Computed values

r2SCAN gives Ge$_{11}$Sn (#156) a heat of formation of 0.03 eV atom⁻¹.
r2SCAN predicts that ZrTaC2 (R-3m) (remark: doubtful: it includes the strain energy of another functional's geometry) has a heat of formation of -0.96 eV atom⁻¹.
PET-OMat-S (machine-learned potential) predicts that MgS$_{6}$Sb$_{2}$Ti (#146) has a heat of formation of -0.75 eV atom⁻¹.
PBEsol+D3(BJ) predicts that HgSeTe$_{2}$Zn$_{2}$ (#156) has a heat of formation of -0.18 eV atom⁻¹.
rSCAN gives SiC5 (P3m1) (remark: doubtful: it includes the strain energy of another functional's geometry) a heat of formation of 0.41 eV atom⁻¹.
rSCAN gives B$_{2}$NSb (#35) (remark: doubtful: it includes the strain energy of another functional's geometry) a heat of formation of 0.61 eV atom⁻¹.
rSCAN gives lanthanum cobalt oxide (LaCoO$_{3}$) (#74) (ferromagnetic) (remark: doubtful: it includes the strain energy of another functional's geometry) a heat of formation of -2.56 eV atom⁻¹. Measurements on LaCoO3 (R-3c) find a formation enthalpy of -1232 kJ/mol (powder, 298.15 K, acid solution calorimetry).
SevenNet-l3i5 (machine-learned potential) gives SSe$_{5}$Sn$_{6}$ (#10) a heat of formation of -0.43 eV atom⁻¹.
PBEsol gives Al$_{2}$O$_{6}$SrTi (#123) a heat of formation of -2.67 eV atom⁻¹.
PBE predicts that ordered Sn$_{0.25}$Ge$_{0.75}$ (#63) has a heat of formation of 0.03 eV atom⁻¹.
PW91 predicts that Al$_{3}$As$_{2}$N (#119) has a heat of formation of -0.59 eV atom⁻¹.
PBEsol predicts that CdCu$_{3}$O$_{8}$Sn$_{2}$ (#44) has a heat of formation of -1.10 eV atom⁻¹.